When hexagonal VMoSe4 (P-6m2) is calculated with HSE06, the total magnetic moment per atom is 0.17 μB per atom.
When trigonal W3CrSi2C6 (P3m1) is calculated with r²SCAN, the total magnetic moment per atom is 0.21 μB per atom.
When triclinic GdSc5TeO12 (P1) is calculated with HSE06, the total magnetic moment per atom is 0.37 μB per atom.
When cubic perovskite SrFeO3 (Pm-3m) (+1.5% uniaxial strain along [001]) is calculated with r²SCAN+rVV10, the total magnetic moment per atom is 0.78 μB per atom. As measured, unstrained SrFeO3 (Pm-3m) has a saturation moment per atom of 0.7 μB (in a saturating field, 4 K, pulsed-field magnetization along [111]).
We ran HISS on Ni2In-type MnCoGe and found that its total magnetic moment per atom is 1.59 μB per atom. As measured, MnCoGe (P63/mmc) has a saturation moment per atom of 0.92 μB (Ni2In type).
We ran HSE06 on rhombohedral GdYIr3Ga (R3m) and found that its total magnetic moment per atom is 1.18 μB per atom.
We ran rVV10 on trigonal Rh3NiGa2 (P-3m1) ([0001], [11-20] shear strain component = +0.75%) and found that its total magnetic moment per atom is 0.23 μB per atom.
When MoTiSe2Te2 (P2/m) (on the lattice of HfTiSe2Te2) is calculated with LDA (VWN), the total magnetic moment per atom is 0.11 μB per atom.
We ran rev-vdW-DF2 on tetragonal FeBe3 (P4/mmm) (under uniaxial strain of +1.6% in the [110] direction) (remark: not the ground state) and found that its total magnetic moment per atom is 0.00 μB per atom.
We ran PBEsol on D022 VPt3 (I4/mmm) (+1% biaxial strain in the (100) plane) and found that its total magnetic moment per atom is 0.13 μB per atom. When unstrained VPt3 (I4/mmm) is measured, the saturation moment per atom is 0.025 μB (4.2 K, high-field magnetization to 150 kOe).
When tetragonal Co2Pt3Cu (P4/mmm) is calculated with PBEsol, the total magnetic moment per atom is 0.79 μB per atom.
When cubic MnRuNiAl (F-43m) (under uniaxial strain of +0.75% in the [001] direction) is calculated with PBEsol, the total magnetic moment per atom is 0.99 μB per atom.